DFT results

Calculations on C54 Si<sub>2</sub>Ti in Fddd, no. 70 with MACE-MPA-0 (machine-learned potential) (remark: without LO-TO splitting) yield a highest zone-center phonon of 375 cm⁻¹. Calculations on AgBa<sub>2</sub>O<sub>4</sub> in I4/mmm, no. 139 with PBEsol (remark: without LO-TO splitting) yield a highest zone-center phonon of 553 cm⁻¹. With PBEsol, we obtain for BaCaOS in P6<sub>3</sub>mc, no. 186 (remark: without LO-TO splitting) a highest zone-center phonon of 540 cm⁻¹. With r²SCAN, we obtain for CoZr<sub>2</sub> in I4/mcm, no. 140 (remark: without LO-TO splitting) a highest zone-center phonon of 207 cm⁻¹. Calculations on LaAg2InO4 in P-3m1 with PBEsol (remark: without LO-TO splitting) yield a highest zone-center phonon of 628 cm⁻¹. Calculations on Mg4ZnS2Se3 in Imm2 (-0.75% biaxial strain in the (001) plane) with PBEsol (remark: without LO-TO splitting) yield a highest zone-center phonon of 365 cm⁻¹. With r²SCAN+D3(BJ), we obtain for CrSiTe<sub>3</sub> in R-3, no. 148 (+1.6% uniaxial strain parallel to [1-100]) (remark: without LO-TO splitting) a highest zone-center phonon of 517 cm⁻¹. Experimentally, CrSiTe3 (R-3) has a highest zone-centre phonon of 518 cm⁻¹ (at a low temperature, by Raman spectroscopy, on a single crystal). Calculations on Ag<sub>8</sub>CuNi in Cmmm, no. 65 ((001) in-plane biaxial strain of +1.5%) with PET-OMAD-S (machine-learned potential) (remark: without LO-TO splitting) yield a highest zone-center phonon of 207 cm⁻¹. Calculations on ordered InP<sub>0.25</sub>As<sub>0.5</sub>Sb<sub>0.25</sub> in P-4m2, no. 115 with PET-OMAD-S (machine-learned potential) (remark: without LO-TO splitting) yield a highest zone-center phonon of 291 cm⁻¹. With r²SCAN, we obtain for As<sub>3</sub>Ga<sub>4</sub>N in Pmm2, no. 25 (remark: without LO-TO splitting) a highest zone-center phonon of 545 cm⁻¹. With PBEsol, we obtain for Ta2P3 in P-6m2 (remark: without LO-TO splitting) a highest zone-center phonon of 533 cm⁻¹. With BEEF-vdW, we obtain for tetragonal PtS (strained +2.25% in shear between [110] and [001]) (remark: without LO-TO splitting) a highest zone-center phonon of 438 cm⁻¹. With r²SCAN, we obtain for CsNaHgTe2 in I-4m2 (remark: without LO-TO splitting) a highest zone-center phonon of 197 cm⁻¹. With HSE06, we obtain for ordered In<sub>0.6</sub>Al<sub>0.4</sub>P<sub>0.6</sub>As<sub>0.4</sub> in Imm2, no. 44 ((001) in-plane biaxial strain of -1%) (remark: without LO-TO splitting) a highest zone-center phonon of 428 cm⁻¹. Calculations on Ge<sub>2</sub>LaNi<sub>2</sub> in I4/mmm, no. 139 with r²SCAN (remark: without LO-TO splitting) yield a highest zone-center phonon of 235 cm⁻¹. Calculations on Ag2HgSiSe4 in I-42m (+2.25% shear strain between [110] and [001]) with r²SCAN (remark: without LO-TO splitting) yield a highest zone-center phonon of 404 cm⁻¹.